Formula & Symmetry & Case & Method & Remark & Result & measured \\
\hline
Cd2Zn3Se5 & R3m & on the lattice of Cd2Zn3S5 & r²SCANh & - & calculated minimum direct band gap 2.151 eV & - \\
HfTaGaC & P$\bar{3}$m1 & ε$_{biax}$ = +0.5% in the (11$\bar{2}$0) plane & rev-vdW-DF2 & - & near-Fermi-level density of states (DOS, window half-width ≈ 0.2 eV) 0.288 states/eV per atom & - \\
rubidium hydrosulfide & Cmc2$_1$ & P = 3 GPa & RPA@r²SCAN & - & enthalpy difference with respect to the Cmcm structure 19.99 meV/atom & - \\
ScNi$_3$Al$_4$ & Im$\bar{3}$m & - & vdW-DF-C09 & - & near-Fermi-level density of states (DOS, window half-width ≈ 0.4 eV) 0.807 states/eV per atom & - \\
nitrogen dioxide & P$\bar{1}$ & P = 2 GPa & optPBE-vdW & - & volume per atom 11.9 A^3/atom & NO2 (P21/c) at ambient pressure: volume 13.54 Å³/atom (228 K, diffraction) \\
SrAl$_2$GaGe & Imm2 & - & DFT-PBEsol & - & electrical resistivity at 300 K 24.8 μΩ-cm & - \\
IrSn$_2$ & Fm$\bar{3}$m & - & HISS+SOC & - & near-Fermi-level density of states (DOS, window half-width ≈ 0.2 eV) 0.324 states/eV per atom; mean magnitude of the group velocity on the Fermi surface 8.595 10⁵ m/s & - \\
AlPbO$_3$ & P$\bar{3}$1m & - & PET-MAD-S 1.6 (machine-learned potential) & - & Voigt–Reuss–Hill shear modulus 31.65 GPa; Young's modulus (Voigt–Reuss–Hill average) 85.03 GPa; C$_{11}$ 206.3 GPa; C$_{12}$ 67.01 GPa; C$_{13}$ 43.81 GPa; C$_{33}$ 124.1 GPa & - \\
LaScV2O8 & I-4m2 & - & WC & doubtful: it includes the strain energy of another functional's geometry & E$_{form}$ -2.92 eV per atom & - \\
CsCuI2 & P4/nmm & - & DFT-HSE06 & - & density 4.706 g cm⁻³; mean nearest-neighbor separation 2.998 Å; unit-cell parameter a 5.483 Å; c-axis length 10.57 Å; average distance from the Cu site to its 5 nearest neighbors 2.846 Å & - \\
LiLu$_2$NbO$_6$ & R3 & - & DD-r²SCANH & - & calculated band gap 6.56 eV & - \\
W$_6$MoSn & Pm$\bar{3}$ & keeping the Nb$_6$MoSn lattice & optB88-vdW & doubtful & near-Fermi-level density of states (DOS, window half-width ≈ 0.2 eV) 0.682 states/eV per atom & - \\
Mn$_2$CoGa & P4mm & - & DFT-r2SCAN & - & density 7.668 g cm⁻³; mean nearest-neighbor separation 2.524 Å; unit-cell parameter a 2.982 Å; c-axis length 5.810 Å; average distance from the Ga site to its 14 nearest neighbors 2.726 Å & - \\
KCuO & I4/mmm & - & SOGGA & - & lowest optical phonon frequency at Γ (imaginary shown as negative) 59.59 1/cm & - \\
BeHg$_4$S$_5$ & I$\bar{4}$ & - & DFT-r2SCAN & - & effective mass of electrons 0.08 m_e & - \\
Ca$_2$PdNiZn & Imm2 & P = 10 GPa & vdW-DF-cx & - & near-Fermi-level density of states (DOS, window half-width ≈ 0.2 eV) 0.444 states/eV per atom & - \\
IrNiSn$_4$ & R$\bar{3}$m & - & DFT-HSE06 & - & volume per atom 20.6 A^3/atom & - \\
NaAlPb$_2$O$_6$ & R3 & - & DFT-HSE06 & without LO-TO splitting & highest-frequency Γ mode without LO–TO splitting 662 1/cm & - \\
RbTaSBr$_4$ & C2 & - & PET-OMat-S+D3(BJ) (machine-learned potential) & - & lowest optical phonon frequency at Γ (imaginary shown as negative) 41.73 1/cm & - \\
Rh5Cu & P4/mmm & at 16 GPa & DFT-PBEsol & without LO-TO splitting & highest-frequency Γ mode without LO–TO splitting 293 1/cm & - \\
YScCTe & P6$_3$mc & - & mBEEF & - & near-Fermi-level density of states (DOS, window half-width ≈ 0.2 eV) 0.147 states/eV per atom & - \\
RuGa$_2$ & Fddd & - & DFT-r2SCAN & without LO-TO splitting & highest-frequency Γ mode without LO–TO splitting 293 1/cm & - \\
TiNiP & P63/mmc & - & DFT-HSE06 & - & lowest optical phonon frequency at Γ (imaginary shown as negative) 102.6 1/cm & - \\
beta-bismuth tetratitanate & - & - & DFT-PBEsol & - & calculated minimum direct band gap 2.503 eV & - \\